Calculations on orthorhombic CoBa$_{2}$O$_{4}$ (space group No. 63) with HSE06 yield a calculated minimum direct band gap of 3.14 eV.
With GW (G₀W₀@r²SCAN), we obtain for tetragonal barium manganese arsenide (space group No. 139) a calculated minimum direct band gap of 0.92 eV, a bandgap calculated with spin–orbit coupling (SOC) of 0.64 eV, a Z factor at the valence band edge of 0.70 and a QP renormalization factor Z$_{CBM}$ of 0.74. In the lab, it shows a band gap of 0.86 eV (single crystal, infrared transmission).
Calculations on tetragonal AgTl$_{2}$PSe$_{4}$ (space group No. 82) with HSE06 yield a calculated minimum direct band gap of 1.77 eV, a bandgap calculated with spin–orbit coupling (SOC) of 1.65 eV and a calculated lowest direct energy gap with spin–orbit effects of 1.65 eV.
Calculations on monoclinic Ag$_{2}$KCs$_{3}$As$_{2}$ (space group No. 6) with HSE06 yield a calculated minimum direct band gap of 1.60 eV and a bandgap calculated with spin–orbit coupling (SOC) of 1.59 eV.
With HSE06, we obtain for monoclinic PaSr$_{2}$Rb$_{3}$Se$_{6}$ (space group No. 12) a calculated minimum direct band gap of 2.99 eV, a bandgap calculated with spin–orbit coupling (SOC) of 2.83 eV and a calculated lowest direct energy gap with spin–orbit effects of 2.85 eV.
With HSE06, we obtain for orthorhombic GaMn$_{2}$YSr$_{2}$O$_{7}$ (space group No. 46) a calculated minimum direct band gap of 2.28 eV.
Calculations on monoclinic Ac$_{2}$LaCs$_{3}$Te$_{6}$ (space group No. 12) with HSE06 yield a calculated minimum direct band gap of 2.69 eV, a bandgap calculated with spin–orbit coupling (SOC) of 2.10 eV and a calculated lowest direct energy gap with spin–orbit effects of 2.51 eV.
Calculations on orthorhombic GaCu$_{2}$LaCa$_{2}$O$_{7}$ (space group No. 46) with HSE06 yield a calculated minimum direct band gap of 3.01 eV.
With HSE06, we obtain for La2NiSnO6 (space group P21/c) a calculated minimum direct band gap of 4.76 eV and a bandgap calculated with spin–orbit coupling (SOC) of 4.76 eV.
Calculations on Sc2O3 (space group R-3) with HSE06 yield a calculated minimum direct band gap of 5.96 eV and a bandgap calculated with spin–orbit coupling (SOC) of 5.90 eV. In the lab, Sc2O3 (Ia-3) shows a band gap of 6.3 eV and a band gap of 6.0 eV (approximate).
Calculations on monoclinic C$_{12}$H$_{10}$Cl$_{2}$N$_{6}$S$_{2}$Zn (space group No. 15) with r²SCAN+rVV10 yield a calculated minimum direct band gap of 2.48 eV.
With HSE06, we obtain for trigonal Ag$_{2}$GeTeO$_{6}$ (space group No. 163) a calculated minimum direct band gap of 1.75 eV, a bandgap calculated with spin–orbit coupling (SOC) of 1.72 eV and a calculated lowest direct energy gap with spin–orbit effects of 1.72 eV.
With HSE06, we obtain for rhombohedral Ce$_{3}$LiK$_{3}$S$_{8}$ (space group No. 166) a calculated minimum direct band gap of 1.98 eV, a bandgap calculated with spin–orbit coupling (SOC) of 1.80 eV and a calculated lowest direct energy gap with spin–orbit effects of 1.85 eV.
With r2SCAN, we obtain for LiCaPuF8 (space group C2) a calculated minimum direct band gap of 1.42 eV and a bandgap calculated with spin–orbit coupling (SOC) of 1.22 eV.
With r²SCAN+rVV10, we obtain for CsMnBi (space group P4/nmm) a calculated minimum direct band gap of 0.97 eV and a bandgap calculated with spin–orbit coupling (SOC) of 0.66 eV.
Calculations on tetragonal TiMnSr$_{2}$O$_{6}$ (space group No. 123) with HSE06 yield a calculated minimum direct band gap of 2.34 eV.
With HSE06, we obtain for triclinic AgB$_{12}$H$_{12}$ (space group No. 2) a calculated minimum direct band gap of 1.07 eV.
Calculations on PbNpF6 (space group Fm-3m) with HSE06 yield a calculated minimum direct band gap of 4.27 eV.
With HSE06, we obtain for LaScO2Te (space group Cmcm) a calculated minimum direct band gap of 2.34 eV, a bandgap calculated with spin–orbit coupling (SOC) of 2.04 eV and a calculated lowest direct energy gap with spin–orbit effects of 2.12 eV.
Calculations on triclinic C$_{8}$H$_{6}$BCl$_{2}$N (space group No. 2) with HSE06 yield a calculated minimum direct band gap of 3.79 eV and a bandgap calculated with spin–orbit coupling (SOC) of 3.79 eV.
Calculations on orthorhombic yttrium indium oxide (space group No. 62) with GW (G₀W₀@r²SCAN) yield a calculated minimum direct band gap of 4.74 eV, a Z factor at the valence band edge of 0.78, a QP renormalization factor Z$_{CBM}$ of 0.83, a bandgap calculated with spin–orbit coupling (SOC) of 4.74 eV and a calculated lowest direct energy gap with spin–orbit effects of 4.74 eV. In experiments on YInO3 (P63cm), the band gap is 3.8 eV (powder, diffuse reflectance edge).
With HSE06, we obtain for Na3P (space group P63cm) a calculated minimum direct band gap of 1.07 eV and a bandgap calculated with spin–orbit coupling (SOC) of 1.05 eV.
With HSE06, we obtain for monoclinic FeYF$_{5}$ (space group No. 15) a calculated minimum direct band gap of 4.35 eV.
Calculations on Na2S2O5 (space group P21/c) with HSE06 yield a calculated minimum direct band gap of 4.90 eV and a bandgap calculated with spin–orbit coupling (SOC) of 4.89 eV.